DFT results

Experiment gives unstrained AgInSe2 (I-42d) a volume of 27.00 Å³/atom (diffraction).
Q: What does PBEsol give for CuAu-ordered AgInSe2 in P-4m2 (+1.5% biaxial strain in the (110) plane)?
A: The volume is 27.4 Å3/atom.